Computed values

formula; space group; case; functional; result; lab value
tetragonal BeCu2SnTe4; #82; ε_[100] = -0.8%, uniaxial; MACE-MPA-0 (machine-learned potential); atomic volume 27.7 Å^3/atom; -
orthorhombic Sc2ZrN3; #71; -; r²SCAN; atomic volume 11.6 Å^3/atom; -
monoclinic ordered Lu2Pt2Al0.5Ga0.5; #12; -; PBEsol; "longitudinal sound velocity vl (polycrystalline) 3.801 km s⁻¹; polycrystalline shear wave velocity 1.867 km s⁻¹; ΘD (elastic) 232.5 K"; -
BiSbIn2O6; Pmn21; +2% uniaxial strain along [001]; optB88-vdW; atomic volume 14.4 Å^3/atom; -
cubic ZrIrSb; #216; -; HSE06; calculated lowest direct bandgap 2.451 eV; smallest direct gap = 1.9 eV (powder, diffuse reflectance)
trigonal Ce2N2S; #164; -; HSE06; atomic volume 17.3 Å^3/atom; -
orthorhombic Al3PAsSb; #21; ε_[010] = -3%, uniaxial; r²SCAN; "cell parameter a 5.832 angstrom; lattice constant b 16.80 angstrom; unit cell dimension c 5.833 angstrom; calculated density 3.587 g/cc; average nearest-neighbor distance ⟨dNN⟩ 2.450 angstrom; shortest Sb nearest-neighbour distance 2.601 angstrom"; -
trigonal In3Al3Sb2As4; #156; -; HSE06; atomic volume 27.8 Å^3/atom; -